NiCo3As4Te4 (space group R3) / a learned potential, on a structure that the potential relaxed and DFT didn't / volume by a learned potential, on a structure that it relaxed and DFT didn't 17.85 Å³ per atom / formation energy by a learned potential, on a structure that it relaxed and DFT didn't -0.300 eV per atom / energy above rivals by a learned potential, on a structure that it relaxed and DFT didn't 36 meV per atom
TlSbO3 (space group R3) / a learned potential, on a structure that the potential relaxed and DFT didn't / volume by a learned potential, on a structure that it relaxed and DFT didn't 14.75 Å³ per atom / formation energy by a learned potential, on a structure that it relaxed and DFT didn't -1.403 eV per atom / energy above rivals by a learned potential, on a structure that it relaxed and DFT didn't 22 meV per atom; vs observed: TlSbO3 (P6322): volume 17.40 Å³/atom (diffraction)
In16WN18 (space group P3) / a learned potential, on a structure that the potential relaxed and DFT didn't / volume by a learned potential, on a structure that it relaxed and DFT didn't 15.63 Å³ per atom / formation energy by a learned potential, on a structure that it relaxed and DFT didn't 0.003 eV per atom / energy above rivals by a learned potential, on a structure that it relaxed and DFT didn't 63 meV per atom
IrSi2 (space group Pnnm) / a learned potential, on a structure that the potential relaxed and DFT didn't / volume by a learned potential, on a structure that it relaxed and DFT didn't 15.26 Å³ per atom / formation energy by a learned potential, on a structure that it relaxed and DFT didn't -0.385 eV per atom / energy above rivals by a learned potential, on a structure that it relaxed and DFT didn't 152 meV per atom